Simulation summary

SnO2 (space group P-3m1) was studied in HSE06+D3(BJ), where its calculated band gap E<sub>g</sub> equals 3.8 eV. Experimentally, SnO2 (rutile, P42/mnm) has a band gap of 3.8 eV (powder, UV-vis-NIR diffuse reflectance). Zr3Au6Fe2Co (space group C2/m) was studied in HSE (remark: without LO-TO splitting), where its highest-frequency Γ mode without LO–TO splitting equals 214 cm⁻¹. Within GGA-PBEsol, Y3 Zn1 (space group #123) (remark: without LO-TO splitting) is found to have a highest-frequency Γ mode without LO–TO splitting of 147 cm⁻¹. Within r2SCAN+D3(BJ), S2 Te1 Ti1 (space group #31) is found to have an enthalpy of formation of -1.0 eV per atom. Ga2 Pt2 Zn1 (space group #164) was studied in PET-OMat-S (machine-learned potential), where its B<sub>0</sub> equals 130 GPa. Within DFT-LDA, Au1 O8 Rb1 S2 (space group #2) is found to have an average volume per atom of 14 A^3/atom. Experiment gives it a volume of 14.54 Å³/atom (diffraction). Within GGA-PBEsol, NbRh3 (space group Pm-3m) is found to have a calculated band gap E<sub>g</sub> of 0.0 eV. C1 N2 O2 Y2 (space group #194) was studied in mBEEF (remark: doubtful: it includes the strain energy of another functional's geometry), where its enthalpy of formation equals -2.5 eV per atom. Within r²SCAN, CaPd2Sb (space group R-3m) is found to have an average volume per atom of 22 A^3/atom. Within PET-OMat-S (machine-learned potential), S1 Sn6 Te5 (space group #164) (at 1 GPa) is found to have a minimum optical phonon frequency ω<sub>min</sub> at the Γ point (imaginary modes negative) of -28.05 cm⁻¹. Li1 Na2 S4 Sb1 (space group #111) was studied in GGA-PBEsol, where its static dielectric constant equals 4. Within SevenNet-l3i5 (machine-learned potential), dicobalt boride (space group #140) is found to have an average volume per atom of 9 A^3/atom. When it is measured, the volume is 8.85 Å³/atom (diffraction). Co3Al (space group Fm-3m) was studied in PET-OMat-S (machine-learned potential), where its minimum optical phonon frequency ω<sub>min</sub> at the Γ point (imaginary modes negative) equals 212.3 cm⁻¹. Hf3 O8 Zr1 (space group #115) (-1.5% biaxial strain in the (100) plane) was studied in PBE0-1/3, where its calculated band gap E<sub>g</sub> equals 7.5 eV. C1 Ga1 W2 (space group #160) (on the lattice of V2GaC) was studied in GGA-PBEsol (remark: without LO-TO splitting), where its highest-frequency Γ mode without LO–TO splitting equals 810 cm⁻¹. Within GFN1-xTB (tight binding), 3R-niobium disulphide (space group #160) (+3% shear strain between [11-20] and [0001]) (remark: doubtful: it relaxed to a cell whose proportions differ from the given one's by over 8%; without LO-TO splitting) is found to have a highest-frequency Γ mode without LO–TO splitting of 344 cm⁻¹. Experiment gives unstrained NbS2 (3-layer polytype, R3m) a highest zone-centre phonon of 450 cm⁻¹ (Raman spectroscopy).